Crystal  Space group  Case  Theory  Calculated minimum direct band gap [eV]  experiment
GeC₃O₈  C2, #5  +4.5% biaxial strain in the (001) plane, other dimensions held  optB88-vdW  4.275  -
α-CdSO₄  Pmn2₁, #31  -  PBEsol+D3  3.400  -
rhombohedral double perovskite Ba₂BiTaO₆  -  +2% biaxial strain in the (0001) plane, other dimensions held  PBEsol  2.583  Ba2BiTaO6 (R-3): band gap 3.2 eV (film, 40 nm, optical absorption)
ilmenite MgSnO₃  -  +1.5% uniaxial strain along [0001]  HSE06  4.573  -
ordered Zr₀.₂₅Ti₀.₇₅O₂  P2, #3  +1.6% uniaxial strain along [001]  PBE  2.693  -
BaPbHf₂O₆  P4/mmm, #123  at 2.5 GPa  HSE06@PBE  5.027  -
HfZr3O8  R-3m  -  HSE06  5.383  -
ordered Ge₀.₅Si₀.₅O₂  Pmn2₁, #31  +0.8% biaxial strain in the (001) plane  PBEsol  2.777  -